Calculated properties

LiNi4O5 (space group I4/m) was studied in DFT (r2SCAN), where its volume equals 8.7 Å³ per atom.

Within r²SCAN+rVV10, GaSbSe (space group P$\bar{3}$m1) is found to have a net moment of 0.00 μB per atom.

TiGa$_{2}$ZnN$_{4}$ (102) (space group I$\bar{4}$2m) was studied in DFT (r2SCAN), where its surface energy equals 1.91 J/m².

Within DFT (r2SCAN), BiB3O6 (space group Pca21) is found to have a volume of 8.9 Å³ per atom. In experiments on BiB3O6 (C2), the volume is 11.13 Å³/atom (diffraction).

LuCuMgTe3 (space group R3m) was studied in DFT (r2SCAN), where its volume equals 29.5 Å³ per atom.

ordered Hf$_{0.5}$Zr$_{0.5}$N (space group P6$_{3}$/mmc) (non-spin-polarized) was studied in DFT (r2SCAN), where its density equals 10.40 g/cm³, its cohesive energy equals 7.38 eV/atom and its states at Fermi level equals 0.061 per eV per atom.

WMoSe4 (space group Pmma) was studied in rev-vdW-DF2, where its density equals 8.01 g/cm³ and its energy above competing phases equals -1 meV/atom.

rhombohedral Sb$_{2}$Te$_{3}$ was studied in HSE06 with spin-orbit coupling, where its band gap by HSE06 with spin-orbit coupling equals 0.19 eV, its inversion energy by HSE06 (negative if inverted) equals -0.26 eV and its topological band gap by HSE06 equals 0.19 eV.

Pt2TiO6 (space group Pnma) was studied in r²SCAN+U, where its volume equals 11.6 Å³ per atom.

Within r²SCANh, TiZnLi$_{2}$O$_{4}$ (space group Pmn2$_{1}$) is found to have a net moment of 0.00 μB per atom.

NiCd$_{2}$O$_{4}$ (space group C2/m) (temperature: 600, bands: hse06, carriers: holes, doping: 19) was studied in phonons at Γ and the response to a field (r²SCAN+U), where its static permittivity, as AMSET was given it equals 15.2 and its polar phonon's effective energy equals 32 meV.

ZnNi(BO3)2 (space group R-3) was studied in DFT (r2SCAN), where its shear modulus equals 91 GPa and its Young's modulus equals 233 GPa.